Calculated properties

| compound | symmetry | case | theory | remark | result | measured |
|---|---|---|---|---|---|---|
| ThZrTiO6 | Cm | neutral Th vacancy (VTh), calculated in a cell of 36 atoms | r²SCAN+D3(BJ)-ATM | doubtful | calculated widest gap in the density of states around EF 1.993 eV | - |
| BaTiO3 | C2221 | Pb substituting for Ti (site 1 of 2), 1 in 6 | r²SCAN+rVV10 | - | calculated widest gap in the density of states around EF 2.501 eV; calculated ε(lowest unoccupied) − ε(highest occupied) 2.501 eV | undoped BaTiO3 (tetragonal, P4mm): band gap = 3.2 eV (approximate) |
| MgCdSTe | I212121 | Cl replacing S (ClS), 1 out of 8 | HSE06 | - | calculated widest gap in the density of states around EF 1.947 eV; calculated ε(lowest unoccupied) − ε(highest occupied) 0.000 eV | - |
| Cd2Zn2Se3Te | C2 | - | HSE06 | - | calculated widest gap in the density of states around EF 1.769 eV; calculated ε(lowest unoccupied) − ε(highest occupied) 1.769 eV | - |
| CdSnCl6 | R-3 | neutral Sn interstitial (Sn_i), calculated in a cell of 32 atoms | LAK | - | calculated widest gap in the density of states around EF 1.430 eV; calculated ε(lowest unoccupied) − ε(highest occupied) 1.430 eV | - |
| SiC2N4 | Pn-3m | Ge replacing C (GeC), 1 out of 16 | GGA-PBEsol | - | calculated widest gap in the density of states around EF 2.644 eV; calculated ε(lowest unoccupied) − ε(highest occupied) 2.644 eV | - |
| PbCdSn2Se4 | P-1 | neutral Cu interstitial (Cu_i), calculated in a cell of 32 atoms | GGA-PBEsol | - | calculated widest gap in the density of states around EF 0.213 eV; calculated ε(lowest unoccupied) − ε(highest occupied) 0.000 eV | - |
| SnGe2Se2Te | P3m1 | Bi replacing Ge (BiGe) (site 2 of 4), 1 out of 12 | HSE06 | - | calculated widest gap in the density of states around EF 0.338 eV; calculated ε(lowest unoccupied) − ε(highest occupied) 0.000 eV | - |
| Y6UO12 | R-3 | S replacing O (SO) (4-fold site), 1 out of 24 | SCAN0 | - | calculated widest gap in the density of states around EF 3.684 eV; calculated ε(lowest unoccupied) − ε(highest occupied) 3.684 eV | - |
| Al4B2As3Sb3 | Cm | Bi replacing Sb (BiSb) (site 2 of 3), 1 out of 9 | CAM-B3LYP | - | calculated widest gap in the density of states around EF 3.529 eV; calculated ε(lowest unoccupied) − ε(highest occupied) 3.529 eV | - |
| MnHfF6 | Fm-3m | neutral F vacancy (VF), calculated in a cell of 32 atoms | HSE12 | - | calculated widest gap in the density of states around EF 3.183 eV; calculated ε(lowest unoccupied) − ε(highest occupied) 2.184 eV; total spin magnetic moment of the cell 19 Bohr magnetons; maximum atom-resolved spin moment 4.491 Bohr magnetons | - |
| Ag2GaAlO4 | I-4 | neutral Ag vacancy (VAg) (site 2 of 2), calculated in a cell of 32 atoms | HSE06 | - | calculated widest gap in the density of states around EF 1.948 eV; calculated ε(lowest unoccupied) − ε(highest occupied) 0.000 eV; total spin magnetic moment of the cell 1 Bohr magnetons; maximum atom-resolved spin moment 0.092 Bohr magnetons | - |
| Cs4AuHCl2 | P2/m | I replacing Cl (ICl) (site 1 of 2), 1 out of 8 | HSE06 | - | calculated widest gap in the density of states around EF 3.272 eV; calculated ε(lowest unoccupied) − ε(highest occupied) 3.272 eV | - |
| monoclinic As2Se3 | P21/c | - | HSE06+D3(BJ) | - | calculated widest gap in the density of states around EF 1.736 eV; calculated ε(lowest unoccupied) − ε(highest occupied) 1.736 eV | band gap = 2.1 eV (crystalline) |
| LaY3O6 | R3 | Lu replacing La (LuLa), 1 out of 4 | RS-DDH | - | calculated widest gap in the density of states around EF 6.460 eV; calculated ε(lowest unoccupied) − ε(highest occupied) 6.460 eV | - |
| Sn2OF5 | C2/m | - | HISS | - | calculated widest gap in the density of states around EF 4.286 eV; calculated ε(lowest unoccupied) − ε(highest occupied) 4.286 eV | - |
| In2Ga2SSe3 | P3m1 | neutral Se on the S site (SeS), calculated in a cell of 32 atoms | PBE0@PBE | - | calculated widest gap in the density of states around EF 2.088 eV; calculated ε(lowest unoccupied) − ε(highest occupied) 2.088 eV | - |
| Hg3S2F2 | I213 | O replacing F (OF), doped with 25% oxygen | WC | - | calculated widest gap in the density of states around EF 0.704 eV; calculated ε(lowest unoccupied) − ε(highest occupied) 0.000 eV | - |
| scheelite-type YVO4 | - | Pd replacing vanadium (Pd_V), 1 out of 8 | HSEsol | - | calculated widest gap in the density of states around EF 1.367 eV; calculated ε(lowest unoccupied) − ε(highest occupied) 1.367 eV; total spin magnetic moment of the cell 1 Bohr magnetons; maximum atom-resolved spin moment 0.333 Bohr magnetons | undoped YVO4 (I41/amd): band gap = 3.7 eV (phosphor host, Eu activated) |
| RhGaSe3 | - | Zn replacing Ga (ZnGa) in a sheet, 1 out of 4 | vdW-DF2 | doubtful: a missing or small moment may come from starting with too little spin, or none | calculated widest gap in the density of states around EF 0.840 eV | - |
| InS | Pnnm | - | HSE06 | - | calculated widest gap in the density of states around EF 2.201 eV; calculated ε(lowest unoccupied) − ε(highest occupied) 2.201 eV | band gap = 1.9 eV (single crystal, 300 K, optical measurements) |
| SiO2 | P1 | H substituting for O (site 3 of 8), 1 in 32 | HSE06 | - | calculated widest gap in the density of states around EF 3.244 eV; calculated ε(lowest unoccupied) − ε(highest occupied) 3.118 eV; total spin magnetic moment of the cell 1 Bohr magnetons; maximum atom-resolved spin moment 0.148 Bohr magnetons | undoped SiO2 (amorphous): band gap = 8.9 eV (approximate) |
| TiRuAl2 | F-43m | Zr substituting for Ti, 1 in 16 | ωB97X | - | calculated widest gap in the density of states around EF 5.019 eV; calculated ε(lowest unoccupied) − ε(highest occupied) 5.019 eV | - |
| Cd6S5Se | P31m | - | r²SCAN | - | calculated widest gap in the density of states around EF 1.508 eV; calculated ε(lowest unoccupied) − ε(highest occupied) 1.508 eV | - |